HSE06 predicts that rhombohedral Ge5S4Se (R-3m, #166) has a cell volume per atom of 20.2 Å³/atom.

GFN1-xTB (tight binding) predicts that orthorhombic CGe2Si2 (Imm2, #44) has a cell volume per atom of 18.1 Å³/atom.

rev-vdW-DF2 predicts that orthorhombic TaRh (Pnma, #62) has a cell volume per atom of 15.9 Å³/atom.

r2SCAN+SOC predicts that tetragonal Ta2Ge (I4/mcm, #140) has a cell volume per atom of 16.7 Å³/atom.

r²SCAN predicts that monoclinic Tl2MoO2S2 (C2/c, #15) has a cell volume per atom of 24.2 Å³/atom.

rev-vdW-DF2 gives cubic HfZn7 (Fm-3m, #225) a cell volume per atom of 16.2 Å³/atom.

r²SCAN gives Rb2S (P42/mnm) a cell volume per atom of 47.5 Å³/atom. Measurements on Rb2S (Fm-3m) find a volume of 37.31 Å³/atom (diffraction).

EAM (force field) predicts that trigonal Ti2AgAl3 (P3m1, #156) has a cell volume per atom of 17.2 Å³/atom.

optPBE-vdW gives ScZr4Cd (Cmmm) a cell volume per atom of 22.9 Å³/atom.

r²SCAN gives trigonal SnSi3CGe3 (P3m1, #156) a cell volume per atom of 19.9 Å³/atom.

r2SCAN+rVV10 predicts that cubic ZrPdNiGe (F-43m, #216) has a cell volume per atom of 15.2 Å³/atom.

GGA-PBEsol predicts that HfNi5 (Cmmm) (-3% biaxial strain in the (100) plane) has a cell volume per atom of 11.5 Å³/atom.

SCAN+rVV10 gives monoclinic CdZn2SeTe2 (P2, #3) a cell volume per atom of 25.2 Å³/atom.

MEAM (force field) predicts that Pt2Mo-type VNi2 (-0.8% biaxial strain in the (010) plane) (remark: doubtful: it relaxed to a cell whose proportions differ from the given one's by over 8%) has a cell volume per atom of 12.0 Å³/atom. In the lab, unstrained VNi2 (Immm) shows a volume of 11.57 Å³/atom (diffraction).

rSCAN gives tetragonal CsLiMgTe2 (I-4m2, #119) a cell volume per atom of 34.2 Å³/atom.

GGA-PBEsol predicts that hexagonal Zr2W3N5 (P-6m2, #187) has a cell volume per atom of 10.8 Å³/atom.